* strontium indium silicide (Sr<sub>2</sub>InSi) (space group C2, #5): r2SCAN average volume per atom 32.1 Å³/atom
* BaSrCaRuO<sub>6</sub> (space group I-4, #82): SevenNet-l3i5 (machine-learned potential) average volume per atom 14.6 Å³/atom
* NiPdIn4 (space group P4/mmm): r2SCAN average volume per atom 20.7 Å³/atom
* ZnAlAsS (space group R3m, #160), biaxial ε<sub>∥</sub> = -3.6%, (0001) plane: WC average volume per atom 20.4 Å³/atom
* InAl<sub>4</sub>As<sub>4</sub>Sb (space group Imm2, #44): PET-OMAD-S (machine-learned potential) average volume per atom 25.1 Å³/atom
* BaSr (space group Pm-3m): MS-PBEl average volume per atom 63.3 Å³/atom
* intermetallic TaNi<sub>5</sub> (space group P-62m, #189), -1.5% [0001] uniaxial strain: r2SCAN+SOC average volume per atom 11.4 Å³/atom
* intermetallic Nb<sub>3</sub>FeRh<sub>2</sub> (space group P4/mmm, #123): r2SCAN (remark: doubtful) average volume per atom 15.3 Å³/atom
* Sn<sub>2</sub>W<sub>2</sub>S<sub>3</sub>Se<sub>5</sub> (space group Pm, #6): optPBE-vdW average volume per atom 24.0 Å³/atom
* titanium molybdenum nitride (TiMoN) (space group P4/mmm, #123): LDA average volume per atom 11.5 Å³/atom
* intermetallic HfTaNb (space group P3m1, #156): PBEsol average volume per atom 18.8 Å³/atom
* MoN<sub>2</sub>F<sub>4</sub> (space group P-1, #2), -0.8% [100] uniaxial strain: rVV10 average volume per atom 16.0 Å³/atom
* tantalum carbide (Ta<sub>3</sub>C<sub>2</sub>) (space group R-3c, #167): HSE06 average volume per atom 12.7 Å³/atom
* Cd2Zr3O8 (space group C2/m): r2SCAN average volume per atom 14.2 Å³/atom
* LaTaSi (space group P4/nmm): LAK average volume per atom 24.0 Å³/atom
* molybdenum mononitride (space group P6<sub>3</sub>/mmc, #194), +1% [0001] uniaxial strain: MACE-MPA-0 (machine-learned potential) average volume per atom 10.0 Å³/atom [observed: unstrained MoN (P63mc): volume 10.01 Å³/atom (diffraction)]
* In<sub>2</sub>SSe<sub>2</sub> (space group C2/m, #12): PBEsol average volume per atom 25.0 Å³/atom
* In4N3P (space group Pm): GFN1-xTB (tight binding) average volume per atom 19.6 Å³/atom
* Ag<sub>2</sub>HgBr<sub>2</sub>I<sub>2</sub> (space group P1, #1), biaxial ε<sub>∥</sub> = +1.5%, (010) plane: GFN1-xTB (tight binding) average volume per atom 35.9 Å³/atom
* Sc2O2S (space group P-3m1), -3% uniaxial strain along [0001]: N12 average volume per atom 12.9 Å³/atom [observed: unstrained Sc2O2S (P63/mmc): volume 13.43 Å³/atom (diffraction)]
* ordered Hg<sub>0.8</sub>Cd<sub>0.2</sub>S (space group I-4m2, #119): PBEsol average volume per atom 25.4 Å³/atom
* Cu<sub>2</sub>ScInS<sub>3</sub>Te (space group P1, #1): vdW-DF3-opt2 average volume per atom 22.1 Å³/atom
* MgCd4SeTe4 (space group Imm2): r2SCAN+SOC average volume per atom 33.4 Å³/atom
* Cs2AuCl (space group P4/mmm): BEEF-vdW average volume per atom 42.1 Å³/atom
* GaAl<sub>3</sub>BP<sub>5</sub> (space group R3m, #160): r2SCAN+rVV10 average volume per atom 18.7 Å³/atom
* intermetallic SrPt<sub>3</sub>Cu<sub>2</sub> (space group P6/mmm, #191): r2SCAN average volume per atom 17.4 Å³/atom
* chalcopyrite magnesium silicon phosphide, -2% [110] uniaxial strain: PBEsol average volume per atom 20.6 Å³/atom [observed: unstrained MgSiP2 (I-42d): volume 20.65 Å³/atom (diffraction)]
* AuAgAl2 (space group P4/mmm): PBEsol average volume per atom 16.2 Å³/atom
* GeRu<sub>2</sub>O<sub>6</sub> (space group P-31m, #162): LDA (remark: doubtful) average volume per atom 9.6 Å³/atom
* ordered Zn<sub>0.5</sub>Cd<sub>0.5</sub>Se (space group P3m1, #156), superlattice with 3/3 periodicity: r2SCAN average volume per atom 25.7 Å³/atom
* CuZnHgBTe<sub>4</sub> (space group I-4, #82): HSE06 average volume per atom 26.4 Å³/atom
* intermetallic MgYCu<sub>4</sub> (space group F-43m, #216): r2SCAN average volume per atom 15.3 Å³/atom